Simulation summary

Compound  Symmetry  Case  Functional  Remark  Result  expt.
chalcostibite-type copper antimony diselenide  -  under biaxial strain of +3% in the (001) plane  r2SCAN  -  average volume per atom 25 Å³ per atom  -
cubic tungsten trioxide  -  under biaxial strain of +1% in the (110) plane  PBEsol  -  theoretical density 6.887 g cm⁻³; mean nearest-neighbor separation 1.911 Å; distance from tungsten to the closest atom in its first coordination shell 1.906 Å; d_max from W to its first coordination shell 1.923 Å; strain perpendicular to the (110) plane -0.772 %  unstrained WO3 (P21/c): density 7.16 g/cm³ (specific gravity)
ordered Mg0.5Cd0.5SnO3  R3, #146  ε = +2% along [1-100], all other strain components zero  PBEsol  -  mh* (harmonic average over directions) 2.231 m0; strain energy per atom 3.737 meV per atom; uniaxial tensile stress (negative in compression) 5.269 GPa  -
InAgO  Cmme  -  PBE  doubtful: it relaxed to a cell whose proportions differ from the given one's by over 8%  heat of formation -0.3 eV per atom  -
Zr3MoSi4 (zirconium molybdenum silicide)  Pm, #6  -  MACE-MPA-0 (machine-learned potential)  -  bulk elastic modulus 154 GPa  -
Hg6SeTe5  Cmmm  -  r2SCAN  -  density of states N(E) averaged over approximately EF ± 0.4 eV 0.492 states/eV per atom  -
MnLa4OS6  P63mc, #186  -  PBE  not the ground state; without LO-TO splitting  maximum zone-center phonon frequency (no LO-TO splitting) 361 1/cm  -
ordered Al0.5Ga0.5Sb  P-4m2, #115  -  r2SCAN+D4  -  computed minimum direct energy gap 0.905 eV  -
indium sulfide  R-3c, #167  under biaxial strain of +2.4% in the (0001) plane  PBE0  doubtful: the step to a band edge, which was taken from another method's bands, may not hold here  computed band gap 1.6 eV  unstrained In2S3 (I41/amd): band gap 2.12 eV (powder, optical characterisation)
W2MoCrN4 (tungsten molybdenum chromium nitride)  P-3m1, #164  -  LDA  doubtful  heat of formation -1.0 eV per atom  -
rock-salt zirconium nitride  -  -  LDA  -  bulk elastic modulus 284 GPa  bulk modulus 248 GPa
ordered Mg0.75Zn0.25O  P4/mmm, #123  -  PBE  -  GH 102.5 GPa; Hill-averaged Young's modulus 252.1 GPa; relative energy E_rel (reference: P3m1 structure) -30.09 meV per atom; Poisson's ratio (Voigt–Reuss–Hill average) 0.230; vL (polycrystal) 8.239 km s⁻¹  -